Calculated properties

hybrid DFT (HSE06) predicts that PbBiSe₂F (space group Pnma, No. 62) has a computed bandgap energy of 1.77 eV.
Experiment gives HfO2 (amorphous) a band gap of 5.7 eV (electron energy loss spectroscopy). hybrid DFT (HSE06) predicts that hafnium oxide (HfO₂) (space group P2₁2₁2, No. 18) has a computed bandgap energy of 5.77 eV.
DFT (r2SCAN) gives HfOsIr (space group Pnma, No. 62) a computed bandgap energy of 0.00 eV.
hybrid DFT (HSE06) gives Cs2SiF6 (space group Fm-3m) a computed bandgap energy of 9.55 eV.
hybrid DFT (HSE06) gives ordered Cs₀.₅Na₀.₅HSe (space group I4/m, No. 87) a computed bandgap energy of 3.85 eV.
DFT (r2SCAN) predicts that Fe3BN3 (space group P4mm) has a computed bandgap energy of 0.00 eV.
hybrid DFT (HSE06) predicts that Na₂B₃O (space group I4/mmm, No. 139) has a computed bandgap energy of 2.34 eV.
DD-r2SCANH gives potassium cyanate (KOCN) (space group P4mm, No. 99) a computed bandgap energy of 8.24 eV.
hybrid DFT (HSE06) gives Ca₂As (space group I4/mmm, No. 139) a computed bandgap energy of 0.45 eV.
In experiments on SiAs (C2/m), the band gap is 1.45 eV (powder, diffuse reflectance). hybrid DFT (HSE06) gives silicon arsenide (SiAs) (space group P-3m1, No. 164) a computed bandgap energy of 1.50 eV.
r2SCAN+rVV10 predicts that Rb₂NaGdF₆ (space group I4/m, No. 87) has a computed bandgap energy of 6.30 eV.
HSEsol gives lead fluorobromide (PbBrF) (space group P4/nmm, No. 129) a computed bandgap energy of 3.37 eV.
DD-r2SCANH with spin-orbit coupling gives strontium hydroxyfluoride (Sr(OH)F) (space group Cm, No. 8) a computed bandgap energy of 8.99 eV.
DFT (r2SCAN) gives RbSbS2 (space group C2/c) a computed bandgap energy of 2.00 eV.
DFT (PBE) gives CaAuZn (space group Pnma, No. 62) a computed bandgap energy of 0.00 eV.
r2SCAN+rVV10 predicts that B₂P₃ (space group Cmc2₁, No. 36) has a computed bandgap energy of 0.54 eV.